| Crystal | Space group | System | measured | Functional | Remark | Result |
|---|---|---|---|---|---|---|
| ordered Si0.5Ge0.5 | P3m1 | - | - | PET-MAD-S 1.6 (machine-learned potential) | - | shear modulus (Hill average) 47.70 GPa; Young's modulus (Hill average) 118.8 GPa; elastic constant C11 146.4 GPa; elastic constant C12 50.26 GPa; elastic constant C13 35.14 GPa; elastic constant C33 164.2 GPa |
| K5Mn3O6 | I-42d | - | - | PBE+U | - | calculated gap between filled and empty bands at the mesh's k-points, which can be wider than the band gap (0 if under 0.1 eV) 0.00 eV |
| copper monobromide | P63mc | - | volume 23.77 Å³/atom (diffraction) | GFN1-xTB (tight binding) | - | volume 24.5 Å³/atom |
| ScSbSe2Te | R3m | - | - | optB88-vdW | - | volume 28.2 Å³/atom |
| ordered ZrS0.5Se0.25Te1.25 | Pm | on the lattice of Mo4S2SeTe5 | - | rev-vdW-DF2 | doubtful | density of states within about 0.4 eV of the Fermi level 0.840 states/eV per atom |
| ordered Mg0.5Zn0.5O | Ima2 | +0.75% uniaxial strain along [010] | Mg0.5Zn0.5O (alloy, P63mc): band gap 4.5 eV (film) | HSE06@PBE | - | calculated band gap 3.58 eV |
| ordered MoS0.75Se1.25 | P3m1 | +1.6% biaxial strain in the (0001) plane, other dimensions held | - | PBE+D3(BJ) | - | calculated band gap 0.39 eV |
| PtCu3As2 (platinum copper arsenide) | P-4m2 | - | - | WC | - | formation energy 0.01 eV/atom |
| Ti3Si3N8 | Pm | - | - | PET-MAD-S 1.6 (machine-learned potential) | - | formation energy -1.35 eV/atom |
| BiGe2SbS5 | - | two-dimensional crystal, +2.25% biaxial strain in its plane | - | HSEsol | doubtful | ionization potential 6.07 eV |
| Al2NP | R3m | -1.2% biaxial strain in the (0001) plane | - | vdW-DF-cx | without LO-TO splitting | highest zone-center phonon 634 cm-1 |
| ZrV2N3 (zirconium vanadium nitride) | I4/mmm | - | - | PET-OMAD-S (machine-learned potential) | - | lowest optical phonon at the zone centre (negative if imaginary) 76.85 cm⁻¹ |